DFT results

crystal	symmetry	theory	mean atomic volume [Å^3/atom]	experiment
Nb2AlC MAX phase	-	B3LYP	15	-
As2 Mn2 Zn1	P-3m1	r2SCAN	20	volume 19.13 Å³/atom (diffraction)
ErPt2 Laves phase	-	MACE-MPA-0 (a learned potential that was trained on PBE), at its own relaxed structure and not DFT's	19	volume 18.11 Å³/atom (diffraction)
zircon-type yttrium chromate(V)	-	vdW-DF3-opt2	13	volume 13.17 Å³/atom (diffraction)